Within LDA+U, orthorhombic ordered Cd0.25Zn0.25Hg0.5S0.25Te0.75 (Amm2) is found to have a volume of 29.3 Å³ per atom.
tetragonal RbMgSb (P4/nmm) was studied in PBEsol, where its volume equals 33.2 Å³ per atom.
Within PBEsol, rhombohedral ordered Hg0.4Mg0.6S0.8Se0.2 (R3m) is found to have a volume of 24.3 Å³ per atom.
Within LAK, rhombohedral AgTaCl6 (R-3) (at 0.5 GPa) is found to have a volume of 24.8 Å³ per atom.
Within r2SCAN, trigonal SrSbBiO6 (P312) (-3% uniaxial strain along [11-20]) is found to have a volume of 15.2 Å³ per atom.
Within CHGNet 0.3.0 (machine-learned potential), monoclinic WAs2 (C2/m) (+0.5% biaxial strain in the (001) plane) is found to have a volume of 17.5 Å³ per atom.
Within PET-OMAD-S+D3(BJ) (machine-learned potential), tetragonal RbNaS (P4/nmm) is found to have a volume of 25.5 Å³ per atom. Experiment gives it a volume of 27.78 Å³/atom (diffraction).
tetragonal Li2HgBr4 (I-42m) (at 1.5 GPa) was studied in PBEsol, where its volume equals 25.8 Å³ per atom.
Within PET-MAD-S 1.6 (machine-learned potential), epsilon-FeSi (P213) (+3% biaxial strain in the (001) plane) is found to have a volume of 11.1 Å³ per atom.
chalcopyrite AgGaTe2 was studied in PET-OMat-S (machine-learned potential), where its volume equals 31.7 Å³ per atom. In the lab, it shows a volume of 29.51 Å³/atom (diffraction).
Within rVV10, cubic Ti2TaSn (Fm-3m) is found to have a volume of 18.0 Å³ per atom.
Within PET-OMat-S (machine-learned potential), orthorhombic CsRbLi4BiSb (Pmm2) (at 8 GPa) is found to have a volume of 23.9 Å³ per atom.
Within MS0, stannite Ag2CdGeSe4 (I-42m) is found to have a volume of 26.4 Å³ per atom.
Within HSE06, orthorhombic ordered Ge1.5Si1.5C (Pmm2) (at 4.5 GPa) is found to have a volume of 15.3 Å³ per atom.
Within SCAN+rVV10, rhombohedral GaAl2BAs4 (R3m) is found to have a volume of 20.4 Å³ per atom.
orthorhombic Mo4W3Al (Pmmm) was studied in PBEsol, where its volume equals 15.4 Å³ per atom.
Within PBEsol, Cr4Ru (I4/m) (-1% biaxial strain in the (001) plane) is found to have a volume of 11.5 Å³ per atom.
orthorhombic WPd2 (Immm) (+2% biaxial strain in the (001) plane) was studied in r²SCAN+D3(BJ), where its volume equals 15.0 Å³ per atom.
Within r²SCAN+SOC, tetragonal Y5LiS8 (I-4) is found to have a volume of 20.5 Å³ per atom.
ScLa2Y (P4/mmm) was studied in optB88-vdW, where its volume equals 32.1 Å³ per atom.
triclinic ordered LiTe0.75S0.25 (P1) was studied in PBEsol, where its volume equals 24.1 Å³ per atom.
In3GaTeSeS2 (Cm) was studied in HSE06+D3(BJ), where its volume equals 27.4 Å³ per atom.
rhombohedral C3H12GaN (R3m) was studied in r²SCAN+D3(BJ), where its volume equals 9.2 Å³ per atom. Experimentally, it has a volume of 9.78 Å³/atom (150 K, diffraction).
Within HSE06, tetragonal W2Pt (I4/mcm) is found to have a volume of 16.2 Å³ per atom.
LaZn2Ge2 (P-3m1) was studied in BEEF-vdW, where its volume equals 22.9 Å³ per atom.
Within PET-OMat-S (machine-learned potential), monoclinic Ba2SrPbSe4 (P2/m) (+0.75% biaxial strain in the (001) plane) is found to have a volume of 34.2 Å³ per atom.
orthorhombic Sn2PbSi5 (Cmm2) was studied in PET-OMAD-S (machine-learned potential), where its volume equals 25.4 Å³ per atom.
trigonal CsRb2At3 (P-3m1) was studied in PET-MAD-S 1.6 (machine-learned potential), where its volume equals 59.9 Å³ per atom.
MgZnSeTe (I212121) (at 8 GPa) was studied in r2SCAN, where its volume equals 24.4 Å³ per atom.
Within PET-MAD-S 1.6 (machine-learned potential), rhombohedral ordered Cd0.75Hg0.25S0.5Se0.5 (R3m) is found to have a volume of 27.3 Å³ per atom.
C15 LaPt2 was studied in vdW-DF3-opt1, where its volume equals 19.6 Å³ per atom. As measured, LaPt2 (Fd-3m) has a volume of 19.58 Å³/atom (diffraction).
Within LDA, monoclinic Cs3LaLu2S6 (Cm) is found to have a volume of 27.5 Å³ per atom.